{"compound": "kyawthuite (BiSbO4)", "space_group": "C2/c", "method": "BLYP", "average volume per atom [Å3/atom]": 14.6, "experiment": "volume 12.86 Å³/atom (293 K, diffraction)"}
{"compound": "jeppeite (K2Ti6O13)", "space_group": "C2/m", "method": "r2SCANh", "average volume per atom [Å3/atom]": 12.6, "experiment": "volume 12.73 Å³/atom (diffraction)"}
{"compound": "pyrochlore Sn2Ta2O7", "method": "vdW-DF-cx", "average volume per atom [Å3/atom]": 13.6, "experiment": "volume 13.08 Å³/atom (diffraction)"}
{"compound": "cubic Ni2SiO4", "space_group": "Fd-3m", "method": "PBE", "average volume per atom [Å3/atom]": 9.6, "experiment": "volume 9.30 Å³/atom (293 K, diffraction)"}